Within HSE06+D3, BaCd2As2 (Pnma) is found to have a calculated band gap of 0.85 eV. Measurements on BaCd2As2 (P-3m1) find a band gap of 0.73 eV (powder, photoluminescence). AlIrSc(010) surface (Cmcm) was studied in r2SCAN, where its surface energy equals 1.70 J/m². Within phonons alone in r2SCAN, at 300 K, Rh4Ru7Li (P3m1) (spin-orbit: if heavy) is found to have a phonon-limited resistivity at 300 K in r2SCAN, with any correction for spin-orbit coupling of 13.20 μΩ cm and a mean free path of electrons at 300 K in r2SCAN, with any correction for spin-orbit coupling of 5.3 nm. Within r2SCAN, Al4Ag8La(100) surface (I4/mmm) is found to have a surface energy of 1.09 J/m².